Computed values

crystal	symmetry	case	method	remark	highest optical phonon frequency at Γ [cm^-1]	experimental value
GaNiTi	P-62m, #189	+0.5% biaxial strain in the (10-10) plane	MACE-MPA-0 (machine-learned potential)	without LO-TO splitting	240	-
Ba2RuH6	Fm-3m	-	PET-OMat-S (machine-learned potential)	without LO-TO splitting	1708	-
GaSiTi	Cmcm, #63	-0.8% uniaxial strain along [010]	HSE06	without LO-TO splitting	401	-
LiLa2NbO6	P21/c	+3% shear strain between [001] and [010]	PBEsol	without LO-TO splitting	706	-
CdHg2STe2	C222, #21	-	r2SCAN	without LO-TO splitting	212	-
gamma′-GaSe	R-3m	-	rVV10	without LO-TO splitting	288	GaSe (R-3m): highest zone-centre phonon 308 cm⁻¹ (film, 75 nm, Raman)
Nb8Pd	I4/mmm	-	PBEsol	without LO-TO splitting	229	-
C2LaNY2	P-3m1, #164	-	MACE-MPA-0 (machine-learned potential)	without LO-TO splitting	410	-
Mg5S3SeTe	Imm2, #44	+6.75% shear strain between [100] and [010]	PBEsol	without LO-TO splitting	370	-
N2PbSi	I-42d, #122	-	r2SCAN	without LO-TO splitting	973	-
Br2IRb	P6_3/mmc, #194	-	SevenNet-l3i5 (machine-learned potential)	without LO-TO splitting	183	-
As2BaTl2	R-3m, #166	-	MACE-MPA-0 (machine-learned potential)	without LO-TO splitting	129	-
PSSc	P4/nmm, #129	on the lattice of ScAsS	PBEsol	without LO-TO splitting	261	-
B2CuPt	I-4m2, #119	at 4.5 GPa	PBEsol	without LO-TO splitting	998	-
Ba4Mg2AgAuSn4	Imm2	-	PET-OMat-S (machine-learned potential)	without LO-TO splitting	248	-
Hg4SSeTe2	I-42m	+2.4% uniaxial strain along [110], other dimensions held	BEEF-vdW	without LO-TO splitting	193	-
CsKMg2P2	P4mm, #99	-	r2SCAN	without LO-TO splitting	344	-
NaBaAgVSe4	I-4	-	r2SCAN	without LO-TO splitting	321	-
AgFeI4	I-4, #82	-	r2SCAN	not the ground state; without LO-TO splitting	230	-
TaRhPdAg	Pmmm	-	HSE06	without LO-TO splitting	230	-
Al2Mo2RhRu3	Amm2, #38	-	PBEsol	without LO-TO splitting	397	-
Al4AsSb3	R-3m, #166	at 1.5 GPa	PBEsol	without LO-TO splitting	286	-
CsLiMnTe2	I-4m2, #119	+1.6% biaxial strain in the (001) plane	PBEsol	not the ground state; without LO-TO splitting	316	-
Ga3InS2Te2	P3m1, #156	at 1.5 GPa	vdW-DF3-opt1	without LO-TO splitting	301	-
Mo3Ni2Ta	Fmm2, #42	-	EAM (force field)	without LO-TO splitting	334	-
AgPt	P-6m2, #187	-	r2SCAN	without LO-TO splitting	178	-
Rb4SeTe	R-3m, #166	-	r2SCAN	without LO-TO splitting	104	-
CsDyS2	P63/mmc	-	PET-OMat-S (machine-learned potential)	without LO-TO splitting	273	-
Ag4Ru	R-3m, #166	on the lattice of RuPt4	PBEsol	without LO-TO splitting	249	-
Br6GeK2Sn	R3, #146	-	MACE-MPA-0+D3(BJ) (machine-learned potential)	without LO-TO splitting	170	-
Ni2P2Sc	I4/mmm, #139	-	PBEsol	without LO-TO splitting	498	-
AsGa4Sb3	Pmm2, #25	on the lattice of In4AsSb3	PBEsol	without LO-TO splitting	179	-